Calculated properties

Task: estimate the r²SCAN result for CsCl-type HfRu.
Answer: density of states within about 0.2 eV of the Fermi level 0.190 states/eV per atom and mean Fermi velocity 7.591 10⁵ m/s

Q: What does r²SCAN give for Ni3C (nickel carbide) in P6_322?
A: The density of states within about 0.2 eV of the Fermi level is 0.612 states/eV per atom.

Q: What does GGA-PBEsol give for AgAuSn in R3m?
A: The density of states within about 0.2 eV of the Fermi level is 0.312 states/eV per atom, the mean Fermi velocity is 9.326 10⁵ m/s, the shear modulus (Hill average) is 19.14 GPa, the Young's modulus (Hill average) is 53.58 GPa, the elastic constant C11 is 94.88 GPa and the elastic constant C12 is 74.14 GPa.

Q: What does GGA-PBE give for rock-salt scandium arsenide (-1% (001) biaxial strain)?
A: The density of states within about 0.2 eV of the Fermi level is 0.135 states/eV per atom, the energy relative to the unstrained cell is 2.946 meV/atom and the mean in-plane stress, positive in tension is -2.281 GPa.

Q: What does RPBE give for Mo in Im-3m (+3% shear strain between [110] and [001])?
A: The density of states within about 0.2 eV of the Fermi level is 0.629 states/eV per atom, the mean Fermi velocity is 7.783 10⁵ m/s, the Drude plasma energy (mean over directions) is 8.454 eV, the resistivity times mean free path, ρλ (mean over directions) is 6.119 10⁻¹⁶ Ω m², the energy relative to the unstrained cell is 4.940 meV/atom and the shear stress is 3.022 GPa.
When Mo (Im-3m) is measured, the product of resistivity and mean free path is 7.7 10⁻¹⁶ Ω m² (film, 295 K, by Fuchs' model, Fuchs-Sondheimer fit of resistivity against thickness). When unstrained Mo (Im-3m) is measured, the plasma energy is 7.2 eV (295 K, Drude fit).

Task: estimate the DFT-LDA result for L10 PdCd.
Answer: density of states within about 0.2 eV of the Fermi level 0.246 states/eV per atom and mean Fermi velocity 11.04 10⁵ m/s

Task: estimate the r²SCAN result for rock-salt ZrC in Fm-3m.
Answer: density of states within about 0.2 eV of the Fermi level 0.134 states/eV per atom, Drude plasma energy (mean over directions) 3.208 eV and resistivity times mean free path, ρλ (mean over directions) 32.41 10⁻¹⁶ Ω m²

Q: What does r²SCAN give for PtSnO2 in R-3m?
A: The density of states within about 0.2 eV of the Fermi level is 0.351 states/eV per atom, the Drude plasma energy (mean over directions) is 4.602 eV, the Drude plasma energy (in the basal plane) is 5.397 eV, the Drude plasma energy (along c) is 2.297 eV, the resistivity times mean free path, ρλ (mean over directions) is 14.28 10⁻¹⁶ Ω m² and the resistivity times mean free path, ρλ (in the basal plane) is 10.38 10⁻¹⁶ Ω m².

Task: estimate the DFT-LDA result for VZn3 in Pm-3m (under an applied pressure of 4 GPa).
Answer: density of states within about 0.2 eV of the Fermi level 0.437 states/eV per atom and mean Fermi velocity 3.933 10⁵ m/s

Q: What does GGA-PBEsol give for WCSi in I4mm?
A: The density of states within about 0.2 eV of the Fermi level is 0.429 states/eV per atom, the mean Fermi velocity is 5.229 10⁵ m/s, the Drude plasma energy (mean over directions) is 5.581 eV, the Drude plasma energy (in the basal plane) is 5.400 eV, the Drude plasma energy (along c) is 5.928 eV and the resistivity times mean free path, ρλ (mean over directions) is 9.710 10⁻¹⁶ Ω m².

Task: estimate the GGA-PBE result for AlB2-type HfB2 in P6/mmm (at 7.5 GPa).
Answer: density of states within about 0.2 eV of the Fermi level 0.098 states/eV per atom, Drude plasma energy (mean over directions) 4.803 eV, Drude plasma energy (in the basal plane) 4.883 eV, Drude plasma energy (along c) 4.637 eV, resistivity times mean free path, ρλ (mean over directions) 21.19 10⁻¹⁶ Ω m² and resistivity times mean free path, ρλ (in the basal plane) 20.56 10⁻¹⁶ Ω m²

Q: What does GGA-PBEsol give for WMoBSi in P3m1 (in the unit cell of WMoCSi)?
A: The density of states within about 0.2 eV of the Fermi level is 0.734 states/eV per atom, the mean Fermi velocity is 3.488 10⁵ m/s, the Drude plasma energy (mean over directions) is 5.104 eV, the Drude plasma energy (in the basal plane) is 4.781 eV, the Drude plasma energy (along c) is 5.696 eV and the resistivity times mean free path, ρλ (mean over directions) is 7.976 10⁻¹⁶ Ω m².